With DFT-PBE, we obtain for rhombohedral Cu₃FeSi₄ in R3 (under 2.5 GPa) a mean atomic volume of 12 Å^3/atom.
With DFT-PBEsol, we obtain for monoclinic VPtTe₄ in P2/m (ε_biax = -1.2% in the (001) plane) a mean atomic volume of 25 Å^3/atom.
Calculations on Nb4C3 in R-3m (-0.5% uniaxial strain along [11-20]) with DFT-PBEsol (remark: doubtful: the cells may differ in a second way, such as a distortion that only some of them made, so their differences needn't come from the stated change) yield a mean atomic volume of 12 Å^3/atom.
With DFT-PBEsol, we obtain for monoclinic SiCO₄ in P2₁ (ε_biax = -1.2% in the (001) plane) a mean atomic volume of 10 Å^3/atom.
Calculations on B2 CoAl in Pm-3m (-1% uniaxial strain along [111]) with RPBE yield a mean atomic volume of 12 Å^3/atom.
With DFT (LDA), we obtain for hexagonal InGa₂N₃ in P6₃mc a mean atomic volume of 13 Å^3/atom.
With non-SCC DFTB (tight binding), we obtain for hexagonal SiC in P6̄m2 a mean atomic volume of 12 Å^3/atom. In the lab, SiC (R3m) shows a volume of 10.35 Å³/atom (diffraction).
With DFT (LDA), we obtain for Sc2AlN3 in Immm a mean atomic volume of 10 Å^3/atom.